* Mo₃Nb₃Ge₂Si in P-62m: r2SCAN density of states within about 0.2 eV of the Fermi level 0.361 states/eV per atom
* SeOF₂ in P1, at 3 gigapascals: optB88-vdW volume 14.0 Å³ per atom; vs measured: SeOF2 (Pca21) at ambient pressure: volume = 16.44 Å³/atom (diffraction)
* Au₂RhHf in P4/mmm: optB88-vdW (remark: without LO-TO splitting) highest zone-center phonon 175 cm⁻¹
* AlGaBP₃ in P3m1, (0001) plane strained biaxially by +0.75%: AM05 volume 17.5 Å³ per atom
* In2Ga2SeS2Te in Cm: HSE06+D3(BJ) volume 25.7 Å³ per atom
* SnZnCu₂S₃Se in P1, under uniaxial strain of +2% in the [010] direction, other dimensions fixed: PET-OMAD-S+D3(BJ) (machine-learned potential) lowest optical phonon at the zone centre (negative if imaginary) 64.78 cm⁻¹
* In2AlP3 in Imm2: r2SCAN lowest optical phonon at the zone centre (negative if imaginary) 71.54 cm⁻¹, mean lattice thermal conductivity at 300 K 33.19 W/(m K), mean lattice thermal conductivity at 300 K with a single isotope of each element 33.31 W/(m K)
* Hg₃SSeTe in Cm: Stillinger-Weber (force field) volume 28.7 Å³ per atom
* wurtzite BP in P63mc, +0.8% uniaxial strain along [11-20]: PBEsol on HSE06 bands+SOC (remark: doubtful) electron mobility at 300 K (mean over directions) 2627 cm²/(V s), electron mobility at 300 K (along the stress) 2269 cm²/(V s), electron mobility at 300 K (across the stress, on average) 2806 cm²/(V s), hole mobility at 300 K (mean over directions) 2970 cm²/(V s), hole mobility at 300 K (along the stress) 2046 cm²/(V s), hole mobility at 300 K (across the stress, on average) 3431 cm²/(V s); vs measured: unstrained BP (F-43m): electron mobility = 120 cm²/(V s) (300 K, drift mobility, purest material), hole mobility = 70 cm²/(V s) (300 K)
* RbCaH2F in P4/mmm, +0.8% uniaxial strain along [100]: PBEsol energy relative to the unstrained cell 0.187 meV/atom, uniaxial stress, positive in tension 0.419 GPa
* Mg₂CaEuBa₂ in I4/mmm: PBEsol (remark: not the ground state) density of states within about 0.4 eV of the Fermi level 1.899 states/eV per atom, spin polarisation near the Fermi level 43.83 %, shear modulus (Hill average) 8.80 GPa, Young's modulus (Hill average) 22.21 GPa, highest zone-centre vibration of the computed cell 164.6 cm⁻¹, largest spin moment on one atom 7.035 μB
* MgO in R3m, on the lattice of ZnO: PBEsol lowest optical phonon at the zone centre (negative if imaginary) 111.5 cm⁻¹
* GaB₃P₃Sb in Cm: PET-OMat-S (machine-learned potential) volume 15.4 Å³ per atom
* Hg₂ZnTe₃ in I2₁2₁2₁: HSE06 (remark: doubtful: it includes the strain energy of another functional's geometry) formation energy -0.26 eV per atom
* IrLaGe₃ in I4mm: PET-OMAD-S (machine-learned potential) volume 19.5 Å³ per atom
* ZnCd₂MgSe₄ in R3m: SevenNet-0 (machine-learned potential) volume 27.6 Å³ per atom
* SrAg2GaSi in I4mm: HISS volume 21.2 Å³ per atom
* wurtzite CdTe in P6₃mc: PBEsol volume 34.2 Å³ per atom; vs measured: CdTe (F-43m): volume = 34.01 Å³/atom (diffraction)
* In₇P₃AsSb₃ in R3m: PBEsol formation energy -0.10 eV per atom
* Ga₂In₃P₄Sb in Cm, shear strain of +2.25% between the [100] and [010] directions: r2SCAN lowest optical phonon at the zone centre (negative if imaginary) 58.96 cm⁻¹
* AlBP₂ in Pmn2₁, uniaxial strain ∥ [001]: +1.6%: evGW0@r²SCAN computed smallest direct gap 1.599 eV
* GaAuSeTe in Cc: HSE06 (remark: doubtful: it relaxed to a cell whose proportions differ from the given one's by over 8%) computed smallest direct gap 1.000 eV, hole mass (harmonic mean over directions) 0.212 m_e
* ThCr2Si2-type Co₂LaP₂, at 2 gigapascals: MACE-MPA-0 (machine-learned potential) volume 15.7 Å³ per atom
* Li2InGaTe4 in I-4, at 8 GPa: HSE06+BSE refractive index at 589 nm with excitons 3.089